Simulation summary

tetragonal CoF₆InV [P4₂nm]
functional: r²SCAN
magnetic moment: 0.0 μB per atom

orthorhombic Al₆AsP₂Sb₃ [Pmm2]
functional: RPBE
electron effective mass: 0.28 electron masses

open-framework Si (Si24), [010] axis strained uniaxially by -2.4%
functional: PBE
lattice constant a: 3.869 Å
lattice constant b: 10.49 Å
lattice constant c: 12.83 Å
density: 2.151 g/cm³
mean distance to the nearest neighbour: 2.327 Å
shortest distance from Si to its first shell of neighbours: 2.313 Å
experiment: Si (Cmcm): a = 3.818, b = 10.692, c = 12.637 Å (powder X-ray diffraction, on the paper's own axes); unstrained Si (Si24, Cmcm): density 2.163 g/cm³

trigonal CrIn₂O₆ [P3̄1m], [0001] axis strained uniaxially by +3%
functional: PBEsol
lattice constant a: 5.163 Å
lattice constant c: 4.406 Å
density: 6.164 g/cm³
mean distance to the nearest neighbour: 1.915 Å
shortest distance from O to its first shell of neighbours: 1.843 Å
longest distance from O to its first shell of neighbours: 1.843 Å

trigonal ordered Sn₀.₅Ge₀.₂₅Si₀.₂₅ [P3m1]
functional: LAK
density of states within about 0.2 eV of the Fermi level: 0.185 states/eV per atom

orthorhombic Hf₂N₂S [Immm]
functional: PBEsol
volume: 16 Å³ per atom

orthorhombic Ag₇Au₂Sn₃ [Amm2], +1.2% [010]/[100] shear strain
functional: PBEsol
computed band gap: 0.0 eV

cubic NbW [Pm3̄m]
functional: SevenNet-0 (machine-learned potential)
volume: 17 Å³ per atom